Computed values

crystal, symmetry, case, measured, method, remark, electron affinity χ [eV]
monoclinic TiGe2O6, "C2, No. 5", "(0 0 1) face, 11.6 Å thick", -, GGA-PBEsol, -, 4.92
monoclinic AgCuF4, "P21/c, No. 14", "two-dimensional crystal, 2L", -, PBE+D2, -, 6.85
CdZnSeTe, R3m, "(11-20) surface, 8.6 Å film", -, GGA-PBE, -, 3.97
GaAlAs2, C2, "(100) surface, 8.1 Å film", -, PBE0@PBE, -, 3.52
alpha-GeTe, R3m, "(11-20) surface, 10.4 Å film", "GeTe (R3m): electron affinity 4.2 eV (2e+20 carriers per cm³, from Al-Al2O3-GeTe junction, tunnelling)", optB88-vdW, -, 4.17
Cd2Zn2S3Te, P3m1, "(11-20) surface, 8.1 Å film", -, PBEsol+D3, -, 3.91
GeSiO4, C2221, "(110) surface, 5.1 Å film", -, PW91, -, 4.27
beta-gallium selenide, -, "two-dimensional crystal, 2L", GaSe (phase not stated): electron affinity 3.35 eV, PBE+D3, -, 3.78
PbFI, -, "two-dimensional crystal, at an in-plane biaxial strain of +1.5%", -, PW91, -, 4.39
orthorhombic GeAsSe, "Pnna, No. 52", "two-dimensional crystal, 3L", -, PBE+D3(BJ), -, 3.96
BiSbSe3, R3m, "sheet, 3 layers", -, DFT-LDA, doubtful, 5.37
tetragonal ordered Sn0.5Ge0.5O2, "I-4m2, No. 119", "(1 0 0) face, 3.9 Å thick", -, RPBE, -, 5.06
rhombohedral MgZn2S3, "R3m, No. 160", "(11-20) face, 7.7 Å thick", -, r²SCAN+rVV10, -, 3.10
PbI2, Cmce, "sheet, 1 layer", -, HSE06@PBE, -, 3.55
gallium(II) sulfide, -, "As_S defect in a sheet, in-plane strain ε_xx = ε_yy = +1.2%, 12.5% As", -, HSE03, doubtful, 5.72
monoclinic ordered Bi2Se2.5Te0.5, "C2/m, No. 12", "two-dimensional crystal, 1 layer thick", -, PBE+D3(BJ), -, 4.92
monoclinic GaAlO3, -, "(1 1 0) face, 8.7 Å thick", -, GGA-PBE, -, 4.04
monoclinic W2MoS5Se, "Cm, No. 8", "two-dimensional crystal, 1 layer thick", -, HSE06@PBE, doubtful, 3.68
MgSnCTe, -, "(11-20) film, about 8 Å thick (on the ordered crystal's own axes), with Se for the outermost Te", -, GGA-PBE, -, 4.39
trigonal Zn3S2Se, "P3m1, No. 156", "(11-20) face, 5.8 Å thick", -, PBE+D3(BJ), -, 3.59
orthorhombic indium monoselenide, "Pnnm, No. 58", "(0 0 1) face, 8.3 Å thick", "InSe (layered, R3m): electron affinity 4.45 eV (few layers)", GGA-PBEsol, -, 4.24
trigonal ordered Mg0.5Cd0.25Zn0.25O, "P3m1, No. 156", "(11-20) face, 8.4 Å thick", -, PBEsol+D3, -, 3.94
InAs, -, "(110) film, about 11 Å thick", -, PBE0@PBE, -, 3.78
rhombohedral ordered Mg0.5Zn0.5O, "R-3m, No. 166", "(11-20) face, 8.9 Å thick", -, GGA-PBE, -, 3.41
β-Ga2O3, C2/m, "(100) surface, 11.9 Å film", "electron affinity 4 eV (single crystal, (100) face, photoemission spectroscopy)", GGA-PBEsol, -, 4.87
orthorhombic ordered In0.5Ga0.5P, "Pmn21, No. 31", "(1 0 0) face, 8.1 Å thick", -, DFT-LDA, -, 3.96
W4S7Te, Cm, "sheet, 2 layers", -, HSE06@PBE, doubtful, 4.25
SnSi3H, -, two-dimensional crystal, -, vdW-DF-cx, -, 3.91
trigonal Pb3STe2, "P-3m1, No. 164", "(10-10) face, 3.9 Å thick", -, HSE03, -, 4.10
PbS, -, "(110) film, about 8 Å thick, with Sn for the outermost Pb", -, DFT-LDA, -, 4.13
zinc oxide, -, "(10-10) face, 8.4 Å thick", electron affinity 4.6 eV ((10-10) face), GGA-PBEsol, -, 4.87
trigonal ordered GaSe0.5S0.5, "P-3m1, No. 164", "two-dimensional crystal, 1 layer thick", -, HSE06@PBE, doubtful, 3.54